SevenNet-0+D3(BJ) (machine-learned potential) gives monoclinic ordered Al1.5Ga0.5BP3 in Pm a shear modulus (Hill average) of 35.43 GPa, a Young's modulus (Hill average) of 95.08 GPa, a highest zone-centre vibration of the computed cell of 606.2 cm⁻¹, an energy of mixing from Ga2BP3 and Al2BP3 in the Pm structure of 5.616 meV/atom, a Poisson's ratio (Hill average) of 0.342 and a Vickers hardness (empirical estimate) of 5.350 GPa.

PBE predicts that the (11-20) surface of Sn3C2Ge in P3m1 (3.8 Å film) (remark: doubtful: it includes the strain energy of another functional's geometry) has a surface energy of 0.63 J/m2.

PBEsol predicts that rhombohedral TaSiC2 in R3m has a lattice constant a of 3.188 Å, a lattice constant c of 16.56 Å, a density of 7.966 g/cm³, a mean distance to the nearest neighbour of 1.955 Å and a shortest distance between two atoms of 1.916 Å.

RPBE gives trigonal ordered ZnSe0.5Te0.5 in P3m1 a theoretical smallest direct gap of 0.589 eV. Experiment gives ZnSe0.5Te0.5 (alloy, F-43m) a band gap of 2.12 eV.

PET-OMat-S (machine-learned potential) gives the (110) surface of L10 NiFe in P4/mmm (3.5 Å film) a surface energy of 2.45 J/m2.

HSE06 predicts that a two-dimensional crystal of ordered InTe0.5S0.5 (remark: doubtful) has an ionization potential of 6.12 eV.

LDA gives monoclinic ordered In0.5Ga0.5Te0.5Se0.25S0.25 in Cm (remark: doubtful: it includes the strain energy of another functional's geometry) a formation energy of -0.39 eV/atom.

PET-OMat-S (machine-learned potential) predicts that the V_As[0] defect in cubic ordered SnAs0.75P0.25 in Pm-3m (supercell size: 32 atoms, reference: pure elements) has a formation energy of 0.78 eV.

r2SCAN+D3(BJ) predicts that the As_Te defect in rhombohedral BiSbSe2Te in R3m (1 out of 7) has a lattice constant a of 4.143 Å, a lattice constant c of 29.66 Å, a mean distance from the doped site to its 3 nearest neighbours of 2.718 Å and a change in volume per atom of -1.601 %.

PBEsol gives trigonal GaAl2N3 (11-20) in P3m1 (thickness t = 9.4 Å) an electron affinity of 3.50 eV.

LDA predicts that orthorhombic NiGe in Pnma has a lattice constant a of 5.236 Å, a lattice constant b of 3.429 Å, a lattice constant c of 5.673 Å, a density of 8.565 g/cm³, a mean distance to the nearest neighbour of 2.298 Å and a shortest distance between two atoms of 2.298 Å. As measured, it has a = 5.4, b = 3.45, c = 5.85 Å (powder, X-ray diffraction, on the paper's own axes).

LDA gives monoclinic ordered MoS1.5Se0.5 in P2_1/m (remark: doubtful: it includes the strain energy of another functional's geometry) a formation energy of -1.00 eV/atom.

PBE predicts that orthorhombic MnP (100) in Pnma (thickness t = 7.8 Å) (remark: doubtful) has a density of states within about 0.2 eV of the Fermi level of 0.988 states/eV per atom.

PBEsol predicts that the Si_Ga defect in orthorhombic Ga in Cmce (1 out of 32) has a substitution energy of 0.43 eV.

PBEsol predicts that γ-CuTi-type ZrAg (100) (thickness t = 5.2 Å) has a surface energy of 1.82 J/m2.

PBE predicts that tetragonal Hf2TiN3 (110) in I4/mmm (thickness t = 6.7 Å) has a density of states within about 0.2 eV of the Fermi level of 0.384 states/eV per atom.